First-principles data

Mn2Fe3Ni7 (space group No. 69) was studied in DFT (PBEsol), where its atomic volume equals 10.9 Å³/atom.

Within rigid-ion Morse (force field), BaAl2ZrO6 (space group No. 11) (at 3 GPa) is found to have an atomic volume of 12.9 Å³/atom.

Within PW91, rocksalt indium monophosphide is found to have an atomic volume of 21.3 Å³/atom. In experiments on InP (F-43m), the volume is 25.03 Å³/atom (diffraction).

Within DFT (PBEsol), diniobium pentoxide (space group No. 10) (-2% strain applied along the [010] axis) is found to have an atomic volume of 13.6 Å³/atom. Measurements on unstrained Nb2O5 (C2/c) find a volume of 11.91 Å³/atom (diffraction).

ThO2 (space group I41/amd) was studied in SevenNet-l3i5 (machine-learned potential), where its atomic volume equals 20.0 Å³/atom. Measurements on ThO2 (Fm-3m) find a volume of 14.57 Å³/atom (diffraction).

distrontium nitride (space group No. 166) was studied in DFT (r2SCAN), where its atomic volume equals 29.9 Å³/atom.

Within PW91, RuCo2Si6 (space group No. 71) is found to have an atomic volume of 13.8 Å³/atom.

Within DFT-LDA, B4 magnesium monosulfide is found to have an atomic volume of 22.4 Å³/atom. Experiment gives MgS (Fm-3m) a volume of 17.61 Å³/atom (diffraction).